Within HSE, orthorhombic CaHf2O5 (Cmcm) is found to have a calculated direct band gap of 6.38 eV. Within r²SCAN, triclinic Ca5Lu5Co2Ni14GaSi3 (P-1) is found to have a rigidity modulus of 51 GPa and a modulus of elasticity in tension of 132 GPa. Within DD-r²SCANH with spin-orbit coupling, triclinic SbI3Br2Cl6 (P-1) is found to have a calculated band gap of 2.4 eV. the tetragonal Mo5OsGaSi(001) surface (P4mm) was studied in r²SCAN (remark: on the Si side of (001), next to Si), where its DFT-r2SCAN energy of side-by-side H2O dissociation products equals -2.79 eV. Within r²SCAN, the (11-1) surface of Dy8Si8O27 (P2/m) is found to have a surface energy γ of 1.1 J/m². rhombohedral Ir7As5Te3Se8 (R3) was studied in r²SCAN+rVV10, where its magnetization M equals 0.0 μB per atom. Within r²SCAN, tetragonal Y3Si6N11 (P4bm) is found to have a magnetization M of 0.0 μB per atom. hexagonal zirconium nitride (P6_3/mmc) was studied in r²SCAN, where its cell volume per atom equals 12 A^3/atom. Experiment gives ZrN (Fm-3m) a volume of 11.99 Å³/atom (diffraction). A hydrogen interstitial in monoclinic ZrTa2O7 (Cm) was studied in derived from the study of a defect (r²SCAN, against HSE06's band edges), and from the study of self-trapping (r²SCAN, with the carrier's self-interaction removed), where its reaction energy for replacement of a hole by a proton equals -1.19 eV. monoclinic NdRhO3 (P2_1/m) was studied in HSE (remark: 4f levels left out), where its calculated band gap equals 2.5 eV. Within r²SCAN, the tetragonal Ti2RuBe(114) surface (P4/mmm) is found to have a surface energy γ of 2.7 J/m². monoclinic Sr3LaAs2Te (C2) was studied in r²SCAN, where its ΔE_f equals -1.5 eV/atom. TiNb2Se6 (P-3m1) was studied in r²SCAN+rVV10, where its calculated density equals 5.88 g/cc, its signed distance to the hull of all other phases (positive above) equals 1 meV per atom, its cohesive energy equals 4.96 eV/atom and its density of states at the Fermi energy equals 0.32 per eV per atom. Within r²SCAN, cubic ScNbRu2 (F-43m) is found to have a highest magnetic moment on any atom of 0.86 μ_B, a magnetic polarization J of 0.18 T, an absolute DOS spin polarization at E_F of 34 % and a lowest energy among non-FM spin configurations, referenced to FM of 32 meV per magnetic atom. The (310) surface of FeCoAl2 (I4/mmm) was studied in r²SCAN, where its electron work function equals 4.3 eV. Within r²SCAN+rVV10, orthorhombic Pb2InTe2I (Cmcm) is found to have a cell volume per atom of 35 A^3/atom. Within r²SCAN, Fe3Ni4Al (I4/mmm) is found to have a calculated density of 7.83 g/cc, a signed distance to the hull of all other phases (positive above) of 49 meV per atom, a cohesive energy of 4.73 eV/atom and a density of states at the Fermi energy of 0.51 per eV per atom. Y7Cu16MoO32 (C2) was studied in r²SCAN+U, where its calculated density equals 6.23 g/cc and its signed distance to the hull of all other phases (positive above) equals 38 meV per atom. tetragonal zinc chromate (I-4) was studied in r²SCAN, where its ΔE_f equals -1.7 eV/atom. Within r²SCAN+U, Fe11O17 (C2/c) is found to have a cell volume per atom of 10 A^3/atom. orthorhombic silicon diphosphide (Pnma) was studied in r²SCAN, where its calculated density equals 2.32 g/cc and its cohesive energy equals 3.97 eV/atom. Within r²SCAN, tetragonal HfCuAu (P4/nmm) is found to have a cell volume per atom of 17 A^3/atom. Within HSE, AlGeTe (R-3m) is found to have a calculated direct band gap of 1.26 eV and a calculated band gap with SOC of 1.19 eV. Within the study of adsorption in HSE06+D4 (starting from r²SCAN's structures), the hexagonal ZnNb4S8(0001) surface (P6_3mc) is found to have a ΔE_ads of H (HSE06-D4) of -0.41 eV.